First-principles data

Formula, Space group, Case, Method, Remark, Result, experiment
PtHgSi, F-43m, -, DFT-PBEsol, -, ΔHf -0.01 eV atom⁻¹, -
WC-type TaC, P-6m2, -, PET-OMat-S (machine-learned potential), -, V/N 11.6 Å^3/atom, TaC (Fm-3m): volume 11.04 Å³/atom (diffraction)
Zn2AsI, R3m, -, PBE+D3(BJ), -, directional harmonic mean hole mass ⟨1/mh*⟩⁻¹ 0.129 m_e, -
hexagonal GaN, -, on the lattice of AlN, GW (G0W0@PBE), -, calculated smallest direct gap 3.442 eV, unstrained GaN (P63mc): band gap 3.42 eV (direct)
ordered In0.2Ga0.2Al0.6N, R3m, -1% biaxial strain in the (0001) plane, DFT (r2SCAN), -, calculated band-gap energy 1.54 eV, -
SnBi2P2I2, R3m, at 3 GPa, PBE+D3(BJ), -, lattice parameter along the a axis 3.859 Å; lattice constant c 43.52 Å; ρ 7.567 g cm⁻³; ⟨dNN⟩ 2.889 Å; smallest first-neighbour distance of bismuth 2.674 Å; distance from Bi to its farthest first-shell neighbor 3.327 Å, -
Ga6P4SbAs, Pm, -3.6% biaxial strain in the (001) plane, DFT (LDA), -, calculated smallest direct gap 0.208 eV, -
α-Si3N4, -, -2.4% uniaxial strain along [0001], DFT-PBE, doubtful, directional harmonic mean hole mass ⟨1/mh*⟩⁻¹ 1.281 m_e; strain energy per atom 7.693 meV atom⁻¹, -
TiSi3C4, P-4m2, -, DFT (LDA), -, calculated smallest direct gap 1.351 eV, -
CdSnMgO3, P4mm, at 2 GPa, PBE+D3(BJ), -, calculated smallest direct gap 1.355 eV, -
GeSi2O6, C2, -2% biaxial strain in the (001) plane, HSE06@PBE, -, calculated band-gap energy 6.76 eV, -
NiCu2Zn, P4/mmm, "+2% biaxial strain in the (001) plane, other dimensions held", DFT-PBE, -, density of states within about 0.2 eV of the Fermi energy 0.288 states/eV per atom; ⟨vF⟩ 6.327 10⁵ m/s, -
Fe3NiSi, P2_13, -, DFT-PBE, -, net spin moment 1.38 μ_B/atom, -
RuFeCSe, Pmn2_1, on the lattice of RuFeCS, DFT-PBEsol, -, ⟨dNN⟩ 2.134 Å; avg. NN distance at the Se site (6 neighbors) 2.368 Å, -
rock-salt NbC, Fm-3m, at 1.5 GPa, PET-MAD-S 1.6 (machine-learned potential), -, V/N 11.3 Å^3/atom, NbC (Fm-3m) at ambient pressure: volume 11.16 Å³/atom (diffraction)
Ga2AlPAs2, Pm, +1% biaxial strain in the (001) plane, PBE+D3(BJ), -, directional harmonic mean hole mass ⟨1/mh*⟩⁻¹ 0.158 m_e, -
CuF2, Pbca, -, rVV10, -, net spin moment 0.00 μ_B/atom, -
LiNiVO4, Cmcm, -, DFT-PBE, -, net spin moment 0.29 μ_B/atom, -
LiZnPSe4, I-4, -, DFT-PBEsol, -, wavenumber of the lowest-lying optical phonon at the Brillouin zone centre (negative if imaginary) 46.56 cm⁻¹, -
Zr2Mo5CrN8, P2/m, -, DFT (r2SCAN), -, density of states within about 0.4 eV of the Fermi energy 0.448 states/eV per atom, -
PtPdSi2, P2_1/m, -, SCAN, doubtful: it includes the strain energy of another functional's geometry, ΔHf -0.72 eV atom⁻¹, -
TiMoRe2, Fm-3m, -3% biaxial strain in the (110) plane, PET-OMat-S (machine-learned potential), without LO-TO splitting, top zone-centre optical mode 309 cm⁻¹, -
ordered In0.5Al0.5P0.5Sb0.5, P3m1, -, DFT (r2SCAN), -, ΔHf -0.26 eV atom⁻¹, -
14H-SiC, -, +1% biaxial strain in the (10-10) plane, CHGNet 0.3.0 (machine-learned potential), -, V/N 10.6 Å^3/atom, unstrained SiC (P3m1): volume 10.35 Å³/atom (diffraction)